Calculated properties

According to r²SCAN, zirconium titanium arsenide (Zr3TiAs2) (Immm) has a density of states at the Fermi level of 0.39 per eV per atom.
According to r2SCAN+U, bismuth cobalt oxide (Bi2CoO5) (C2/c) has a cell volume per atom of 15.4 Å³/atom.
According to r²SCAN, calcium nickel germanide (CaNi6Ge4) (P-6m2) has an average partial charge on calcium by Bader partitioning of 1.35 e, an average partial charge on nickel by Bader partitioning of -0.15 e and an average partial charge on germanium by Bader partitioning of -0.11 e.
According to r2SCAN+rVV10, 6H-lead(II) iodide has an electron DOS effective mass of 0.48 m0, an effective DOS Nc (T = 300 K) of 8.4e+18 cm^-3, a gap to the next-higher conduction band of 0.01 eV, a hole mass of 1.1 m0, a valence-band density-of-states effective mass of 1.1 m0 and an effective density of states for holes at T = 300 K of 2.7e+19 cm^-3.
At the r²SCAN level, MnPt2Zn intermetallic (Pmmm) shows a Pt–Zn nearest-neighbor distance of 2.68 Å and a Mn–Pt nearest-neighbor distance of 2.69 Å.
At the r²SCAN level, CsO8Te3Y (R-3) shows a cell volume per atom of 17.4 Å³/atom. When it is measured, the volume is 17.48 Å³/atom (298 K, diffraction).
At the r²SCAN level, BaSi (Pnma) shows a λ at the reflectance dip of 600 nm and a reflectivity at the dip of 35 %.
At the r²SCAN level, BaCuO6Te (P312) shows a Te–O nearest-neighbor distance of 1.93 Å, a Cu–O nearest-neighbor distance of 1.94 Å and a Ba–O nearest-neighbor distance of 2.68 Å.
At the r2SCAN+rVV10 level, HgKPS4 (P21/m) shows a mean energy of the filled sulfur 3p states measured from the valence band edge of -2.35 eV.
At the HSE06 level, cesium cadmium fluoride (Cs3Cd2F7) (I4/mmm) shows a calculated minimum direct energy gap of 6.73 eV and a calculated band gap including spin-orbit coupling of 5.79 eV.
According to r2SCAN+U, strontium yttrium cobalt oxide (Sr2YCoO6) (I4/mmm) has a Co–O nearest-neighbor distance of 1.78 Å, an Y–O nearest-neighbor distance of 2.16 Å and a Sr–O nearest-neighbor distance of 2.83 Å.
According to r²SCAN, titanium pyrophosphate (P21/c) has an electron effective mass of 5.70 m0.
At the r²SCAN level, MnCo2Ni5 intermetallic (Fmm2) shows an electron occupation of the 3d subshell per manganese atom of 5.7, a normalized first moment of the occupied Mn 3d projected density of states about EF of -2.70 eV, an electron occupation of the 3d subshell per cobalt atom of 7.7, a normalized first moment of the occupied Co 3d projected density of states about EF of -2.93 eV, an electron occupation of the 3d subshell per nickel atom of 8.8 and a normalized first moment of the occupied Ni 3d projected density of states about EF of -2.42 eV.
According to r2SCAN+rVV10, VWSe2S2 (P-6m2) has a W–S nearest-neighbor distance of 2.42 Å and a V–Se nearest-neighbor distance of 2.47 Å.
At the r2SCAN+U level, magnesium zinc vanadium oxide (Mg6ZnVO8) (P4/mmm) shows a formation energy per atom of -2.74 eV/atom.
At the r2SCAN+rVV10 level, GaSe2Te (Pm) shows a Bader volume averaged over Ga sites of 15.7 Å³, a Bader volume averaged over Te sites of 31.8 Å³ and a Bader volume averaged over Se sites of 34.1 Å³.